Computed values

When Ge₂S₂Sb₂Te₃ in Cm is calculated with SevenNet-0 (machine-learned potential), the atomic volume is 31.5 Å³/atom.

When SSe₂TeW₂ in P3m1 (10% unlike-species pairs, P3m1 ordering) is calculated with rev-vdW-DF2, the atomic volume is 21.1 Å³/atom.

We ran MACE-MPA-0 (machine-learned potential) on CsInNb₂O₇ in P4/mmm and found that its atomic volume is 16.4 Å³/atom.

We ran DFT (LDA) on CdZnSe2 in P3m1 and found that its atomic volume is 24.8 Å³/atom.

When AuCu₂In₂ in P3m1 (biaxial ε∥ = -2%, (10-10) plane) is calculated with PET-OMAD-S (machine-learned potential), the atomic volume is 17.2 Å³/atom.

We ran Buckingham (force field) on titanium dioxide in Pnma (biaxial ε∥ = +1.5%, (001) plane) (remark: doubtful: it relaxed to a cell whose proportions differ from the given one's by over 8%) and found that its atomic volume is 17.3 Å³/atom. Measurements on unstrained TiO2 (P42/mnm) find a volume of 10.40 Å³/atom (diffraction).

When Cu₂O₂Pb in C2/c is calculated with DFT (PBEsol), the atomic volume is 14.6 Å³/atom. Experiment gives it a volume of 15.08 Å³/atom (diffraction).

We ran DFT (PBE) on O₅Sc₂Zn₂ in P6₃/mmc (biaxial ε∥ = -2.25%, (11-20) plane) and found that its atomic volume is 12.4 Å³/atom.

When Mo₃S₅Se₃W in Cm is calculated with PBE+D3(BJ), the atomic volume is 18.2 Å³/atom.

When CuGdLaO₄ in I4mm (biaxial ε∥ = -1.5%, (001) plane) is calculated with MACE-MPA-0 (machine-learned potential), the atomic volume is 13.5 Å³/atom.

When BiGaS₃ in R3c is calculated with DFT (PBEsol), the atomic volume is 21.9 Å³/atom.

We ran DFT (PBE) on Hf₂TaY in Pmm2 and found that its atomic volume is 23.1 Å³/atom.

We ran DFT (PBEsol) on antifluorite magnesium germanide and found that its atomic volume is 21.5 Å³/atom.

We ran DFT (PBE) on BiGa₅ in R-3m and found that its atomic volume is 23.1 Å³/atom.

When AsCr₃Er₃Ge₂ in P2₁/m is calculated with DFT (PBE), the atomic volume is 19.2 Å³/atom.

When RuNbSe4 in P-6m2 is calculated with rev-vdW-DF2, the atomic volume is 20.9 Å³/atom.

When delta-tantalum nitride is calculated with DFT (r2SCAN), the atomic volume is 10.7 Å³/atom. Experiment gives TaN (P6/mmm) a volume of 11.31 Å³/atom (diffraction).

When S₆Se₄W₅ in Cm is calculated with PBE+D3(BJ), the atomic volume is 18.4 Å³/atom.

We ran PET-OMAD-S (machine-learned potential) on Al₂BInSb₄ in P3m1 and found that its atomic volume is 27.4 Å³/atom.

When iridium ditelluride in C2/m is calculated with DFT (PBEsol), the atomic volume is 23.6 Å³/atom. When IrTe2 (C2) is measured, the volume is 23.77 Å³/atom (100 K, diffraction).

When MgO₄Sn₂ in Imma is calculated with SevenNet-0 (machine-learned potential), the atomic volume is 14.2 Å³/atom.

When O₆Pb₂SnTa in P4/mmm (pressure: 2.5 GPa) is calculated with PET-OMAD-S (machine-learned potential), the atomic volume is 13.3 Å³/atom.

We ran DFT (PBEsol) on Fe₂OTe in R-3m (remark: not the ground state) and found that its atomic volume is 13.8 Å³/atom.

We ran RPBE on C11b AlCr₂ in I4/mmm (+1% strain applied along the [110] axis) and found that its atomic volume is 12.9 Å³/atom.

We ran PW91 on sulfur in C2/m and found that its atomic volume is 18.7 Å³/atom. When S (Fddd) is measured, the volume is 26.15 Å³/atom (293 K, diffraction).

When Cr₃O₈W in Cmmm (biaxial ε∥ = +1.6%, (001) plane) is calculated with DFT (PBEsol), the atomic volume is 10.2 Å³/atom.

When zirconium disulfide in P-3m1 is calculated with PET-OMat-S+D3(BJ) (machine-learned potential), the atomic volume is 21.8 Å³/atom.

We ran MACE-MPA-0 (machine-learned potential) on AlInN₃Sc in P3m1 and found that its atomic volume is 11.0 Å³/atom.

We ran SevenNet-l3i5 (machine-learned potential) on AlN₇Sc₆ in C2/m and found that its atomic volume is 11.1 Å³/atom.

We ran WC on Cd2HfSnO6 in R3 and found that its atomic volume is 13.1 Å³/atom.

We ran DFT (PBEsol) on TaNiAl2 in I-4m2 and found that its atomic volume is 14.4 Å³/atom.

When B₂LuOs₃ in P6/mmm (biaxial ε∥ = +1.6%, (10-10) plane) is calculated with PET-MAD-S 1.6 (machine-learned potential), the atomic volume is 13.3 Å³/atom. Experimentally, unstrained B2LuOs3 (P6/mmm) has a volume of 13.16 Å³/atom (diffraction).